First-principles data

PET-OMat-S (machine-learned potential) predicts that fluorite HfH2 (space group Fm-3m) has a cell volume per atom of 9 A^3/atom. As measured, HfH2 (I4/mmm) has a volume of 8.79 Å³/atom (diffraction).
PBE+D3(BJ) gives the chromium oxide CrO₃ (space group Ama2, #40) (remark: doubtful) a hole effective mass (harmonic mean over directions) of 2.545 m_e.
DFT-r2SCAN predicts that the potassium platinum fluoride K₂PtF₆ (space group P3̄m1, #164) has a lowest zone-center optical phonon frequency (negative if imaginary) of 52.49 cm⁻¹, an orientationally averaged electronic relative permittivity ε_r,∞ of 2.355, a directionally averaged long-wavelength refractive index of 1.535 and a birefringence Δn (n_e − n_o) of -0.041. Measurements on it find a refractive index of 1.5 (powder, at 589 nm, along c, grain immersion in white light).
DFT-PBE gives the copper oxide CuO₂ (space group Fd3̄m, #227) (remark: doubtful: the average over energy may be far from the value at the Fermi level itself, and can even change the other way) a spin polarisation near the Fermi level of 61.24 %.
DFT-PBE predicts that TiNbRu2 (space group P4/mmm) (remark: doubtful) has a Drude plasma energy ħω_p along the c axis of 4.031 eV.
PBE+D3 predicts that Hg₄SeTe₃ (space group I4̄2m, #121) has a calculated energy band gap of 0.0 eV.
PW91 gives the potassium tin telluride K₄SnTe₄ (space group P4̄3m, #215) (remark: doubtful) a m_e* of 0.47 m_e.
DFT-PBE gives the indium scandium aluminum nitride InSc₂AlN₄ (space group P3m1, #156) a m_e* of 0.30 m_e.
HSE06@PBE gives PbB₂GeO₆ (space group R3̄, #148) ((0001) in-plane biaxial strain of +1.5%) a calculated energy band gap of 5.0 eV.
DFT-PBEsol predicts that Pb2SnTiO6 (space group Fm-3m) has a compression modulus of 177 GPa.
MS2 gives Cd₂Be₂S₃Se (space group Pmm2, #25) (remark: doubtful: it includes the strain energy of another functional's geometry) a formation energy from the elements of -0.8 eV atom⁻¹.
DFT-PBE predicts that the cesium sodium chromium fluoride Cs₂NaCrF₆ (space group Fm3̄m, #225) has a cell volume per atom of 17 A^3/atom. In the lab, Cs2NaCrF6 (R-3m) shows a volume of 17.06 Å³/atom (diffraction).
PW91 predicts that the cobalt telluride Co₃Te₄ (space group Fd3̄m, #227) (remark: doubtful) has a net spin moment of 0.0 μB per atom.
rev-vdW-DF2 predicts that Ga₂B₂N₃P (space group Pmm2, #25) has a D(E) averaged from about 0.2 eV below to about 0.2 eV above E_F of 0.205 states/eV per atom.
r2SCAN+D3(BJ) predicts that NbReS₂Se₂ (space group P6̄m2, #187) ((0001) in-plane biaxial strain of -1.5%) has a strain component in the direction normal to (0001) of 0.165 %.
DFT-PBEsol predicts that HfZr₂MoC₂N₂ (space group Cm, #8) (biaxially strained by +2.25% in the (001) plane, cell otherwise fixed) has a D(E) averaged from about 0.2 eV below to about 0.2 eV above E_F of 0.539 states/eV per atom, a ΔE vs. the undeformed cell of 19.80 meV atom⁻¹ and an avg. in-plane stress (+ = tension) of 11.15 GPa.
DFT-PBEsol gives the platinum cobalt silicide Pt₃CoSi₄ (space group P2₁/m, #11) ((010) in-plane biaxial strain of +2%) an a of 5.497 Å, a b-axis length of 3.436 Å, a unit-cell parameter c of 12.04 Å, a mass per unit volume of 11.05 g/cm^3, a mean NN distance of 2.370 Å and a distance from silicon to the closest atom in its first coordination shell of 2.320 Å.
DFT-PBE gives T-La2CuO4 (space group I4/mmm) (+2% biaxial strain in the (001) plane) a ΔE vs. the undeformed cell of 7.132 meV atom⁻¹ and an avg. in-plane stress (+ = tension) of 4.189 GPa.
DFT-PBEsol predicts that CdZnSSe (space group Pmm2, #25) ((010) in-plane biaxial strain of +1%) has a calculated energy band gap of 0.9 eV. Experimentally, Cd0.5Zn0.5S0.5Se0.5 (wurtzite, P63mc) has a band gap of 2.43 eV (film, 300 K, optical transmission).
SevenNet-l3i5 (machine-learned potential) predicts that Sr₂AsNbO₆ (space group P4/mmm, #123) has a compression modulus of 124 GPa.
DFT-PBEsol gives Al₂PAs (space group R3m, #160) an elastic stiffness coefficient c13 of 42.20 GPa, an elastic stiffness coefficient c33 of 153.4 GPa and an elastic stiffness coefficient c44 of 37.41 GPa.
vdW-DF-cx predicts that rock-salt LaSb (space group Fm-3m) has a cell volume per atom of 34 A^3/atom. As measured, it has a volume of 34.17 Å³/atom (diffraction).
PET-OMAD-S (machine-learned potential) gives AgBiV4O12 (space group P-1) (remark: without LO-TO splitting) an ω_max(Γ) of 961 cm⁻¹.
DFT-PBEsol gives TiCoBi intermetallic (space group F4̄3m, #216) a cell volume per atom of 18 A^3/atom.
PET-OMat-S (machine-learned potential) predicts that ScAg₂ intermetallic (space group I4/mmm, #139) (uniaxial [110] strain of +0.5%) (remark: without LO-TO splitting) has an ω_max(Γ) of 203 cm⁻¹.
PBE+D3(BJ) predicts that the tin oxide SnO (space group Pmn2₁, #31) ((010) in-plane biaxial strain of -0.5%) has a cell volume per atom of 18 A^3/atom. When unstrained SnO (P4/nmm) is measured, the volume is 17.48 Å³/atom (diffraction).
GLLB-SC gives InB₂N₃ (space group Amm2, #38) a calculated energy band gap of 0.9 eV.
PET-OMAD-S+D3(BJ) (machine-learned potential) gives InBAsP (space group Pmn2₁, #31) ((001) in-plane biaxial strain of -2.4%) a cell volume per atom of 18 A^3/atom.
SevenNet-0 (machine-learned potential) predicts that Na₂PrTe₂F (space group Cmmm, #65) has a cell volume per atom of 32 A^3/atom.
DFT-PBEsol predicts that rutile GeO₂ (uniaxial [100] strain of -2%) has a unit-cell parameter c of 2.895 Å, a mass per unit volume of 6.187 g/cm^3, a mean NN distance of 1.886 Å, a distance from oxygen to the closest atom in its first coordination shell of 1.886 Å, a maximum distance from O to its first-shell neighbors of 1.907 Å and an average transverse strain of 0.665 %. Measurements on unstrained GeO2 (C4 (rutile) type, P42/mnm) find a = 4.4, c = 2.87 Å. Measurements on unstrained GeO2 (α, tetragonal, P42/mnm) find a density of 6.239 g/cm³ (293 K).
MACE-MPA-0 (machine-learned potential) predicts that the cobalt cadmium boride CoCdB₂ (space group Amm2, #38) has a formation energy from the elements of 0.3 eV atom⁻¹.
DFT-PBE predicts that the manganese nickel oxide Mn₂NiO₃ (space group P3̄m1, #164) (uniaxial [0001] strain of -1.6%) (remark: doubtful: the cells may differ in a second way, such as a distortion that only some of them made, so their differences needn't come from the stated change) has a net spin moment of 1.8 μB per atom.